DFT results

r²SCAN predicts that Gd₄PtHg₂Ga [Pmmm, orthorhombic] (uniaxial strain ε = -0.75% along [010]) (remark: without LO-TO splitting) has a top optical phonon of 146 cm-1.

PBEsol predicts that TiPt3 [Pmmn] has a volume of 14.9 Å³/atom. In experiments on TiPt3 (P-3m1), the volume is 14.61 Å³/atom (diffraction).

MACE-MPA-0 (machine-learned potential) gives K₂BaIrO₅ [Immm, orthorhombic] an energy of formation of -1.65 eV/atom.

r²SCAN gives InAl₄P₂As₃ [I4̄m2, tetragonal] a lattice constant a of 4.012 Å, a lattice constant c of 28.45 Å, a density of 3.695 g/cm³ and a mean distance to the nearest neighbour of 2.437 Å.

PBEsol gives InAl₃AsSb₃ [Pmm2, orthorhombic] a calculated band gap of 0.53 eV.

PET-OMat-S (machine-learned potential) gives Zr₂TiGe₆ [C222, orthorhombic] a volume of 17.7 Å³/atom.

vdW-DF2 predicts that vacancy-ordered double perovskite Rb₂PtCl₆ ((001)-plane biaxial strain: +0.5%) has an energy relative to the unstrained cell of 0.109 meV/atom and a mean in-plane stress, positive in tension of 0.110 GPa.

LAK gives Hg₂Ga₃AlIn₂ [Immm, orthorhombic] (remark: doubtful: it includes the strain energy of another functional's geometry) an energy of formation of 0.23 eV/atom.

PET-OMat-S (machine-learned potential) gives CdMg₄S₂Se₃ [I4̄m2, tetragonal] (remark: without LO-TO splitting) a top optical phonon of 363 cm-1.

HISS predicts that Ti3VTe6 [R-3] (remark: doubtful) has a calculated band gap of 0.73 eV.

PBEsol gives K2ZrF6 [P-62m] (on the lattice of K2UF6) an elastic constant C33 of 83.26 GPa, an elastic constant C44 of 11.03 GPa, a Poisson's ratio (Hill average) of 0.265, a longitudinal speed of sound in a polycrystal of 3.931 km/s, a transverse speed of sound in a polycrystal of 2.224 km/s and an elastic Debye temperature of 297.3 K.

PBEsol predicts that TaRhCoZn [F4̄3m, cubic] ((110)-plane biaxial strain: +2.4%) has an orbital moment of the most magnetic element of 0.019 μB, an energy relative to the unstrained cell of 13.59 meV/atom and a mean in-plane stress, positive in tension of 6.379 GPa.

MACE-MPA-0 (machine-learned potential) gives Cu3Ag6In2 [C2/m] a volume of 17.1 Å³/atom.

rSCAN gives BaBi₂O₆ [C2/c, monoclinic] (remark: doubtful: it includes the strain energy of another functional's geometry) an energy of formation of -1.52 eV/atom.

SCAN predicts that Pb₃HgTe₄ [P4/mmm, tetragonal] (P = 6 GPa) has a reflectance at 589 nm of 67.04 %, an extinction coefficient at 589 nm of 4.862, a refractive index at 193 nm of 1.204 and an extinction coefficient at 193 nm of 1.417.

HSE06 gives α-SrAl₂O₄ ((100) biaxial strain, ε∥ = -1.5%, ε⊥ = 0) a calculated smallest direct gap of 6.194 eV. In the lab, unstrained SrAl2O4 (P21) shows a band gap of 6.5 eV.

r2SCAN+rVV10 predicts that Pt₃PdGe₄ [Pm, monoclinic] has a density of states within about 0.2 eV of the Fermi level of 0.241 states/eV per atom.

PBEsol gives Y₂MnS₄ [Fd3̄m, cubic] (uniaxial strain ε = +1% along [001]) a density of 3.666 g/cm³, a mean distance to the nearest neighbour of 2.494 Å, a shortest distance from S to its first shell of neighbours of 2.408 Å, a longest distance from S to its first shell of neighbours of 2.716 Å and a mean transverse strain of -0.370 %. Measurements on unstrained Y2MnS4 (orthorhombic, Cmcm) find a density of 3.94 g/cm³.

MS2 gives YPt₂Ni [P4/mmm, tetragonal] a net moment of 0.13 μB/atom.

r²SCAN gives FeS [P6̄m2, hexagonal] (P = 12 GPa) (remark: not the ground state) a density of states within about 0.2 eV of the Fermi level of 0.854 states/eV per atom, a mean Fermi velocity of 2.962 10⁵ m/s, a spin polarisation near the Fermi level of -24.11 % and a largest spin moment on one atom of 3.144 μB. Measurements on FeS (hexagonal) at ambient pressure find an ordered moment of 4 μB (for Fe, neutron diffraction).

PBEsol predicts that B1 InAs (P = 1 GPa) has a density of states within about 0.2 eV of the Fermi level of 0.559 states/eV per atom and a mean Fermi velocity of 8.544 10⁵ m/s.

PBEsol predicts that InSbS₄ [P1̄, triclinic] has an energy of formation of -0.28 eV/atom.

r2SCAN+D3(BJ)-ATM gives C₃H₉ClSi [P2₁/m, monoclinic] (P = 4 GPa) a volume of 8.6 Å³/atom. In experiments on C3H9ClSi (P21/m) at ambient pressure, the volume is 11.72 Å³/atom (157 K, diffraction).

PET-OMat-S+D3(BJ) (machine-learned potential) predicts that Ca₄Sn₂S₃O₅ [Pm, monoclinic] has a volume of 17.4 Å³/atom.